Calculated properties

DFT (PBEsol) run on KLiSi2O5 [Cc] finished: magnetic moment = 0.00 μB per atom
r2SCAN meta-GGA run on Yb2PtS4 [Cmmm] finished: density = 6.97 g/cm³, energy above competing phases = 103 meV/atom, cohesive energy = 4.63 eV/atom, states at Fermi level = 0.76 per eV per atom
r2SCAN meta-GGA run on CaTi2O5 [P-1] finished: formation energy = -3.40 eV per atom
r2SCAN meta-GGA run on V4MoGaC4 [P-6m2], without spin polarization finished: theoretical band gap = 0.00 eV
r²SCAN+rVV10 run on Ag2AuSI [P2_1], without spin polarization finished: volume = 25.0 Å³ per atom
r2SCAN meta-GGA run on CaFeN2 [I-42d] finished: density = 4.16 g/cm³, energy above competing phases = 118 meV/atom, cohesive energy = 4.63 eV/atom, states at Fermi level = 0.31 per eV per atom
r²SCAN+rVV10 run on Rb2CuInCl6 [P-3m1] finished: formation energy = -1.65 eV per atom
r²SCAN+U run on CsO2 (cesium superoxide) [Fmmm] finished: volume = 24.0 Å³ per atom; vs observed: CsO2 (I4/mmm): volume 24.55 Å³/atom (diffraction)